kesterite-type Cu₂ZnSnS₄ by HSE => E_f -0.6 eV atom⁻¹ [lab value: formation enthalpy -468 kJ/mol (at 298 K, by reaction calorimetry from simple sulphides)]
intermetallic DyGa in No. 63 by r²SCAN => E_f -0.8 eV atom⁻¹
lithium cadmium oxide (Li₂Cd₂O₃) in No. 12 by r²SCAN => E_f -1.5 eV atom⁻¹
Ti16Ge2Si14B in P1, no spin by r²SCAN => E_f -0.7 eV atom⁻¹
silver mercury fluoride (AgHgF₄) in No. 140 by r²SCAN => E_f -1.5 eV atom⁻¹
CaZnSn in P63/mmc by r²SCAN => E_f -0.6 eV atom⁻¹
barium samarium cobalt oxide (BaSm₂CoO₅) in No. 71 by r2SCAN+U => E_f -3.1 eV atom⁻¹
rubidium silver selenide (RbAgSe₄) in No. 19 by r2SCAN+rVV10 => E_f -0.5 eV atom⁻¹
bixbyite-type Zr₂ON₂ in No. 73 by r²SCAN => E_f -2.4 eV atom⁻¹
strontium titanium nitride (Sr₅Ti₂N₆) in No. 15 by HSE => E_f -1.1 eV atom⁻¹
Sr₄BiRuV₆O₂₂ in No. 1 by r²SCAN => E_f -2.7 eV atom⁻¹
intermetallic Ca₁₁Cu₄In₉ in No. 65 by r2SCAN+rVV10 => E_f -0.4 eV atom⁻¹